First-principles data

## monoclinic ZnAl2SnN4 (Pm, #6)
r2SCAN+rVV10 results
directional harmonic mean hole mass ⟨1/mh*⟩⁻¹: 0.595 m_e

## trigonal NiAuAgIn2 (P3m1, #156), -3% strain along [11-20], no Poisson relaxation
r2SCAN results
average DOS within approximately ±0.2 eV of the Fermi level: 0.443 states/eV per atom
total energy per atom referenced to zero strain: 7.561 meV atom⁻¹
uniaxial tensile stress (negative in compression): -4.224 GPa

## tetragonal carbon diselenide (P4_2/mnm, #136), at 2 gigapascals
rev-vdW-DF2 results
remark: without LO-TO splitting
highest Γ-point phonon frequency: 1216 cm⁻¹

## Au9InSn2 (P-6m2)
LDA results
average DOS within approximately ±0.4 eV of the Fermi level: 0.320 states/eV per atom

## orthorhombic V5C6 (Cmmm, #65), at the lattice parameters of V5B6
PBEsol results
average DOS within approximately ±0.4 eV of the Fermi level: 0.563 states/eV per atom

## rhombohedral Mg3Y2O6 (R3m, #160)
r2SCAN results
unit-cell edge length a: 3.544 Å
cell parameter along the c axis: 41.37 Å
density ρ: 3.839 g cm⁻³
nearest-neighbor distance averaged over all atoms: 2.019 Å

## rhombohedral GdAlH6 (R-3m, #166)
PBEsol results
volume: 8 A^3/atom

## monoclinic Sr2CuSb2O8 (C2/m, #12)
r2SCAN results
reflectance R at λ = 589 nm: 11.76 %
RI at 589 nm: 2.032
optical extinction coefficient at a wavelength of 589 nm: 0.134
RI at 193 nm: 1.976
optical extinction coefficient at a wavelength of 193 nm: 0.468

## orthorhombic Ti6Co5Pd (Immm, #71)
PBEsol results
volume: 13 A^3/atom

## tetragonal W3MoCu2Al10 (P4/mmm, #123)
PBEsol+DMFT results
max. long-lived d moment (PM state): 0.105 μB
max. instantaneous d moment: 1.682 μB
m*/m_band: 1.026

## triclinic C10HgMn2O10 (P-1, #2), at 3 gigapascals
rVV10 results
volume: 13 A^3/atom
experiment: C10HgMn2O10 (P-1) at ambient pressure: volume 16.19 Å³/atom (diffraction)

## rhombohedral SmCsSe2 (R-3m, #166)
HISS results
net magnetization: 1.2 μB per atom

## monoclinic Fe3Ge5Se2Te6 (Cm, #8)
PBEsol+DMFT results
max. long-lived d moment (PM state): 1.855 μB
max. instantaneous d moment: 2.322 μB
m*/m_band: 2.688

## rhombohedral Cd2CrAl3O8 (R-3m, #166)
HSE06 results
maximum spin magnetic moment on a single atom: 2.910 μB

## Mg4ZnHgAs4 (P3m1), -3% uniaxial strain along [0001]
PBEsol results
volume: 20 A^3/atom

## tetragonal WCo2Ni (P4/mmm, #123)
r2SCAN+rVV10 results
avg. Fermi velocity vF: 2.447 10⁵ m/s

## monoclinic AgCrTe2 (Cm, #8)
N12 results
remark: not the ground state
maximum spin magnetic moment on a single atom: 2.841 μB

## tetragonal BaCaP (P4/nmm, #129)
HSE06 results
calculated band-gap energy: 0.0 eV

## monoclinic YAu3O6 (C2/m, #12)
r2SCAN results
heat of formation: -1.2 eV/atom

## orthorhombic Ti2BiSb3 (Fmm2, #42), (001) biaxial strain, ε = -0.5%
GAM results
average DOS within approximately ±0.2 eV of the Fermi level: 0.482 states/eV per atom
total energy per atom referenced to zero strain: 1.035 meV atom⁻¹
mean biaxial stress (tension positive): -0.888 GPa

## rhombohedral Rb2KCu3As2 (R-3m, #166)
MACE-MPA-0 (machine-learned potential) results
remark: without LO-TO splitting
highest Γ-point phonon frequency: 275 cm⁻¹

## TlPbSbBr6 (P312)
r2SCAN results
heat of formation: -1.0 eV/atom

## cubic Hf3Cu (Pm-3m, #221)
LDA results
remark: doubtful
average DOS within approximately ±0.2 eV of the Fermi level: 1.323 states/eV per atom
avg. Fermi velocity vF: 2.543 10⁵ m/s

## tetragonal TiPd (P4/nmm, #129), at the lattice parameters of TiAg
PET-MAD-S 1.6 (machine-learned potential) results
B0: 77 GPa

## monoclinic PbTiAs2O8 (C2/m, #12)
r2SCAN results
conduction-band effective mass: 1.27 m_e

## monoclinic zinc tungstate (P2/c, #13), uniaxial strain ε = -1% along [001]
PBEsol results
total energy per atom referenced to zero strain: 0.754 meV atom⁻¹
uniaxial tensile stress (negative in compression): -2.039 GPa

## trigonal Mg2Zn2SeTe3 (P3m1, #156)
PBE0 results
calculated direct band gap: 3.046 eV

## Ca2TaO3 (C2/m)
r2SCAN results
remark: doubtful: a missing or small moment may come from starting with too little spin, or none
average DOS within approximately ±0.4 eV of the Fermi level: 0.351 states/eV per atom

## monoclinic MgMn2Hg2Te5 (Cm, #8), (010)-layered antiferromagnetic order
BEEF-vdW results
remark: doubtful: it includes the strain energy of another functional's geometry
total energy relative to the ferromagnetically initialized calculation: -43.98 meV per Mn atom

## Pb3MgSe4 (R-3m), -0.75% uniaxial strain along [1-100]
GFN1-xTB (tight binding) results
volume: 24 A^3/atom

## tetragonal Sc3Cu2Li (P4/mmm, #123)
PET-OMAD-S (machine-learned potential) results
Hill-averaged shear modulus GH: 29.17 GPa
E_Hill: 74.18 GPa
elastic constant C11: 95.28 GPa
elastic constant C12: 51.56 GPa
elastic constant C13: 40.58 GPa
elastic constant C33: 56.39 GPa

## Mg3Ni2PdGa3 (P-6), -1% uniaxial strain along [11-20]
PBEsol results
remark: doubtful
total energy per atom referenced to zero strain: 0.647 meV atom⁻¹